Simulation summary

Mg2InSbO2 (I4/mmm), at 4 GPa by PET-OMAD-S (machine-learned potential) → cell volume per atom 15.5 Å^3/atom
face-centered cubic rhodium by r²SCAN+rVV10 → stiffness matrix element C44 206.3 GPa, ν (Hill average) 0.257, longitudinal sound speed in the polycrystalline material 6.448 km s⁻¹, polycrystalline shear wave velocity 3.690 km s⁻¹, Debye characteristic temperature from elastic data 510.7 K; vs measured: C44 184.1 GPa (single crystal, 300 K), Poisson's ratio 0.27, longitudinal speed of sound 6190 m/s, or 6.19 km/s, transverse speed of sound 3470 m/s, or 3.47 km/s, Debye temperature 480 K (compiled low-temperature limit)
Ta$_{2}$MoS$_{5}$Se, free-standing 2D crystal by PET-MAD-S 1.6 (machine-learned potential) → ΔH$_{f}$ -1.09 eV atom⁻¹
MgSc$_{2}$GeO$_{6}$ (#14) by PBEsol (remark: doubtful) → orientationally averaged effective hole mass (harmonic average) 1.278 m₀
CuGaO2 (R3m), +2.25% uniaxial strain along [11-20], other dimensions held by r2SCAN → DOS within ~0.2 eV of E$_{F}$ 0.334 states/eV per atom
Cs$_{2}$AgYBr$_{6}$ (#123), P4/mmm configuration, 33% heteroatomic pairs by B3LYP (remark: doubtful: it includes the strain energy of another functional's geometry) → relative energy E$_{rel}$ (reference: Fm$\bar{3}$m ordering) 39.22 meV per atom
MoO3, sheet by LDA → electron effective mass m* 0.57 m₀
Re$_{2}$WTiTe$_{8}$ (#6), P = 1.5 GPa by PBE+D3(BJ) → maximum first-shell W–neighbour separation r$_{max}$ 2.884 angstrom, volume strain ε$_{V}$ -2.746 %
MgZn$_{2}$O$_{3}$ (#164), P = 9 GPa by PBE → lattice constant a 2.999 angstrom, lattice constant c 7.323 angstrom, ρ$_{calc}$ 5.911 g/cc, mean nearest-neighbor separation 2.109 angstrom, distance from magnesium to the closest atom in its first coordination shell 2.088 angstrom, maximum first-shell Mg–neighbour separation r$_{max}$ 2.088 angstrom
In$_{4}$PbSi (#160) by vdW-DF-cx → cell volume per atom 27.4 Å^3/atom
HfVN$_{2}$ (#47), (001) biaxial strain, ε = -2.25% by PBE → DOS within ~0.4 eV of E$_{F}$ 0.367 states/eV per atom, maximum site-projected spin moment 1.651 Bohr magnetons, elastic strain energy 22.18 meV per atom, mean biaxial stress (tension positive) -15.56 GPa
ZnFe2HfO6 (R3) by PBE → stiffness matrix element C13 102.7 GPa, stiffness matrix element C33 223.1 GPa, stiffness matrix element C44 41.03 GPa, maximum site-projected spin moment 3.516 Bohr magnetons, ν (Hill average) 0.355, longitudinal sound speed in the polycrystalline material 5.834 km s⁻¹
ordered Sn$_{0.25}$Si$_{0.75}$S$_{2}$ (#47) by MACE-MPA-0 (machine-learned potential) → cell volume per atom 20.0 Å^3/atom
4H-BaRuO3 (P63/mmc), -1.5% biaxial strain in the (0001) plane by PBEsol (remark: doubtful) → DOS within ~0.4 eV of E$_{F}$ 0.583 states/eV per atom
MgIn2SnO6 (P-6m2) by MACE-MPA-0 (machine-learned potential) (remark: without LO-TO splitting) → maximum zone-center phonon frequency (no LO-TO splitting) 618 cm⁻¹
ZnNi$_{2}$O$_{4}$ (#63) by LDA (remark: not the ground state; doubtful) → DOS within ~0.4 eV of E$_{F}$ 0.564 states/eV per atom, energy difference ΔE with respect to the I41/a phase 89.50 meV per atom
InTe (P-6m2) by revPBE+D3 → cell volume per atom 36.4 Å^3/atom; vs measured: InTe (Fm-3m): volume 29.22 Å³/atom (diffraction)
calcite-type cadmium carbonate, (0001) biaxial strain, ε = +3% by CHGNet 0.3.0 (machine-learned potential) → elastic strain energy 6.680 meV per atom, mean biaxial stress (tension positive) 2.883 GPa
ordered Ge$_{0.5}$Si$_{2.5}$N$_{4}$ (#166) by r2SCAN (remark: doubtful) → orientationally averaged effective hole mass (harmonic average) 1.022 m₀
MgZn$_{4}$CdO$_{6}$ (#5) by PBE0@PBE → calculated smallest valence-to-conduction band gap at the same k-point 3.154 eV
BaTiO3 (Amm2), +3% uniaxial strain along [010] by PBEsol+U → orientationally averaged effective hole mass (harmonic average) 1.245 m₀
ZrGe3O8 (P2/c), P2/c order with 25% unlike pairs by MACE-MPA-0 (machine-learned potential) → relative energy E$_{rel}$ (reference: C222 ordering) -20.49 meV per atom
3R-molybdenum diselenide by optB88-vdW → orientationally averaged effective hole mass (harmonic average) 0.987 m₀; vs measured: MoSe2 (P63/mmc): hole mass 0.6 m_e (monolayer, 80 K, micro-ARPES)
Sr$_{2}$PbZrO$_{6}$ (#225), P = 7.5 GPa by PBEsol (remark: without LO-TO splitting) → maximum zone-center phonon frequency (no LO-TO splitting) 858 cm⁻¹
SrLaZnTaO$_{6}$ (#216) by PBE → lowest optical phonon frequency at Γ (imaginary shown as negative) -226.9 cm⁻¹
As2S3 (C2/m) by optB88-vdW → calculated smallest valence-to-conduction band gap at the same k-point 1.053 eV; vs measured: As2S3 (phase not stated): smallest direct gap 2.8 eV (single crystal, absorption)
RuNiAl$_{3}$ (#107), P = 7.5 GPa by PW91 → DOS within ~0.2 eV of E$_{F}$ 0.312 states/eV per atom
ordered CdS$_{0.5}$Se$_{0.5}$ (#166) by PBEsol (remark: doubtful) → DOS within ~0.2 eV of E$_{F}$ 0.129 states/eV per atom
Co2SmGe2 (No. 139), -2.4% biaxial strain in the (001) plane, other dimensions held by PBEsol → DOS within ~0.2 eV of E$_{F}$ 1.907 states/eV per atom, spin polarization P close to the Fermi level 73.59 %, maximum site-projected spin moment 5.356 Bohr magnetons, elastic strain energy 17.91 meV per atom, mean biaxial stress (tension positive) -7.724 GPa
LiMg$_{2}$Hg (#225) by PBE → cell volume per atom 19.6 Å^3/atom
SnSb$_{2}$Se$_{2}$Te$_{2}$ (#166) by SCAN (remark: doubtful: it includes the strain energy of another functional's geometry) → ΔH$_{f}$ -0.10 eV atom⁻¹
ordered ZrS$_{1.5}$Se$_{0.5}$, free-standing 2D crystal by PBEsol → calculated smallest valence-to-conduction band gap at the same k-point 0.731 eV